Computed values

Ni3Pd in Fm-3m
functional: DFT (PBEsol)
magnetic moment per atom: 0.5 μ_B/atom
experiment: Ni0.75Pd0.25 (alloy, Fm-3m): saturation moment per atom = 0.59 μB

AlH2F in No. 123, fixed GaH2F cell
functional: DFT (r2SCAN)
remark: doubtful: two programs disagree under PBEsol
lowest zone-center optical phonon frequency (negative if imaginary): -51.56 cm⁻¹

rock-salt indium monoarsenide in No. 225
functional: DFT (PBEsol)
average DOS within approximately ±0.2 eV of the Fermi level: 0.564 states/eV per atom
⟨v_F⟩: 8.425 10⁵ m/s
VRH shear modulus G: 27.98 GPa
Young's modulus (Voigt–Reuss–Hill average): 74.29 GPa
energy relative to wurtzite: 132.4 meV/atom
experiment: InAs (F-43m): shear modulus = 28 GPa, Young's modulus = 74 GPa

PbSnS2 in No. 123, shear strain of +1.5% between the [110] and [001] directions
functional: MACE-MPA-0 (machine-learned potential)
remark: without LO-TO splitting
highest-frequency Γ mode without LO–TO splitting: 126 cm⁻¹

FeAgC2O6 in No. 148
functional: DFT (PBE)
remark: not the ground state
lattice parameter a: 4.842 Å
c: 16.67 Å
calculated density: 4.177 g/cm3
⟨d_NN⟩: 1.491 Å
shortest Fe–neighbor distance in the first coordination shell: 2.049 Å
longest Fe–X distance (X = first-shell neighbor): 2.049 Å

GaBP2 in R3m
functional: PBE+D3
volume: 16 Å3/atom

Pt4CoFe3 in No. 12, ε_[001] = -0.5%, uniaxial
functional: EAM (force field)
volume: 13 Å3/atom

NiTi3Si8 in No. 65
functional: DFT (PBE)
average DOS within approximately ±0.4 eV of the Fermi level: 0.463 states/eV per atom